First-principles data

formula	symmetry	system	functional	remark	result	measured
intermetallic CaYCu3	Cmcm	-	DFT-r2SCAN	-	atomic volume 20.5 Å³ per atom	-
intermetallic Hg2Cd	I4/mmm	-	DFT-r2SCAN	-	mass per unit volume 11.92 g/cm^3; formation energy ΔEcp relative to the most competing phases 8 meV/atom; cohesion energy 0.66 eV/atom; D(EF) 0.28 per eV per atom	-
c-hafnium dioxide	-	-	r2SCAN+rVV10	-	bulk modulus B0 276 GPa	HfO2 (PbCl2 type, Pnma): bulk modulus = 340 GPa
calcium aluminum arsenide (Ca3AlAs3)	Pnma	-	Boltzmann equation in r2SCAN	-	off-diagonal fraction κOD/κL at 300 K (BTE, r2SCAN) 9.85 %; κL anisotropy (max/min) at 300 K from the r²SCAN phonon BTE 2.42; lowest directional κL at 300 K (r2SCAN, phonon BTE) 1.52 W m-1 K-1; ⟨Γ/ω⟩ (phonon BTE, r2SCAN, 300 K) 1.36 %; orientationally averaged κ_lat at 300 K from r2SCAN 2.33 W m-1 K-1	-
IrBi2	Pnnm	-	r2SCAN+rVV10, from the Fermi surface	-	mean intraband plasma frequency 3.98 eV	-
TiTeS	P3m1	-	r2SCAN+rVV10, for the best-conducting or the mean polarisation	above a zero of ε1 at 0.31 eV that is too damped to count	first plasmon energy Ep (best-conducting or mean polarisation) 5.85 eV	-
vanadium nitride (V3N2)	Pmn2_1	(120) surface plane	DFT-PBEsol	-	vacuum work function 3.62 eV	-
Sc3CuAl3Ge2	P-62m	-	DFT-r2SCAN	-	r2SCAN square-wire resistivity ρ (w = 8 nm, T = 300 K, any SOC correction included) 43.5 micro-ohm cm; Drude relaxation time at 300 K (r2SCAN, with any spin-orbit correction) 12.3 fs; resistivity due to phonon scattering at 77 K, calculated with Ziman's formula 3.66 micro-ohm cm; plasma frequency (r2SCAN, with any SOC correction) 3.54 eV; r2SCAN phonon-limited temperature coefficient of resistivity α at 300 K with any correction for spin-orbit coupling 0.383 % per K; r2SCAN electrical resistivity anisotropy ratio (max/min, including any SOC correction) 1.58	-
fcc copper (100)	-	-	DFT-r2SCAN	-	vacuum work function 4.56 eV	work function = 4.65 eV (fcc, (100) face, UPS)
SbSiSe	Pnna	-	HSE06+D3	-	atomic volume 26.6 Å³ per atom	-
copper magnesium gallium selenide (CuMgGaSe3)	Cm	-	r2SCAN+rVV10 with independent particles and HSE06's gap, where absorption reaches 1 per μm	-	optical absorption edge taken at α = 1 μm⁻¹ 1.51 eV	-
BaLa8Co4	I4/m	-	DFT-r2SCAN	-	atomic volume 31.9 Å³ per atom	-